Computed values

We ran DFT-r2SCAN on LiH in Fm-3m and found that its volume is 8.2 Å³/atom. Experimentally, it has a volume of 8.45 Å³/atom (diffraction).